{"formula": "W2SSe3", "case": "sheet", "xc": "HSE06@PBE", "calculated min. direct gap [eV]": 2.080}
{"formula": "Si6C", "sg": "R3m", "case": "-2.25% uniaxial strain along [11-20], other dimensions held", "xc": "DFT (PBEsol)", "mean distance to the closest neighbouring atom [angstrom]": 2.140, "minimum first-shell distance around Si [angstrom]": 1.905, "longest Si bond length in the first coordination shell [angstrom]": 2.332}
{"formula": "Ge2Sb2Te5", "sg": "Cm, No. 8", "xc": "DFT (PBE)", "ΔEf [eV/atom]": -0.07, "experimental value": "Ge2Sb2Te5 (layered tetradymite-like, P-3m1): formation enthalpy -96.16 kJ/mol (298 K, silver-saturated, extrapolated from 455-505 K, EMF of galvanic cells)"}
{"formula": "wurtzite GaN", "sg": "P6_3mc, No. 186", "case": "+2.4% uniaxial strain along [1-100]", "xc": "r2SCAN meta-GGA", "strain energy per atom [meV/atom]": 6.039, "stress along the uniaxial loading direction (positive for tension) [GPa]": 7.224}
{"formula": "InAl5As6", "sg": "Pmm2, No. 25", "xc": "SevenNet-0 (machine-learned potential)", "remark": "without LO-TO splitting", "highest optical phonon frequency at Γ [cm^-1]": 333}
{"formula": "NiZn", "sg": "R-3m, No. 166", "case": "on the lattice of CuZn", "xc": "vdW-DF-cx", "total magnetic moment per atom [Bohr magnetons per atom]": 0.00}
{"formula": "GaB3P4", "sg": "P-43m, No. 215", "xc": "PET-MAD-S 1.6 (machine-learned potential)", "Vickers hardness (empirical model) [GPa]": 16.83, "polycrystalline longitudinal sound velocity [km s⁻¹]": 9.159, "transverse sound velocity vt of the polycrystalline aggregate [km s⁻¹]": 5.683, "Debye temperature from elastic constants [K]": 781.6}
{"formula": "cubic SrTiO3", "sg": "Pm-3m", "case": "+2% uniaxial strain along [001]", "xc": "r2SCAN+D3(BJ)", "lowest zone-centre optic mode frequency (negative when imaginary) [cm^-1]": -179.5}
{"formula": "PdAu2Cu3Sn2", "sg": "Pm, No. 6", "xc": "DFT-LDA", "density of electronic states g(E) within roughly 0.2 eV on either side of the Fermi level [states/eV per atom]": 0.290}
{"formula": "NaCl-type BAs", "xc": "WC", "atomic volume [Å³ per atom]": 12.1, "experimental value": "BAs (F-43m): volume 13.63 Å³/atom (diffraction)"}
{"formula": "1T-TiSe2", "xc": "DFT-LDA", "lowest zone-centre optic mode frequency (negative when imaginary) [cm^-1]": 143.0}
{"formula": "NaAg4Br5", "sg": "C2/m, No. 12", "case": "+2.4% biaxial strain in the (001) plane", "xc": "DFT (PBE)", "atomic volume [Å³ per atom]": 25.9}
{"formula": "LaTeCl", "sg": "P4/nmm, No. 129", "case": "-3.6% uniaxial strain along [110]", "xc": "r2SCAN meta-GGA", "me* [m_0]": 0.42}
{"formula": "AlV", "sg": "P-6m2", "xc": "DFT (PBE)", "remark": "doubtful: it includes the strain energy of another functional's geometry", "ΔEf [eV/atom]": -0.15}
{"formula": "2H-CdI2", "sg": "P-3m1, No. 164", "xc": "PBE+D3", "energy per atom referenced to the R3m structure [meV/atom]": -1.86}
{"formula": "GeBiGaSe4", "sg": "I-4m2, No. 119", "xc": "DFT-LDA", "DOS(EF) [states/eV per atom]": 0.355}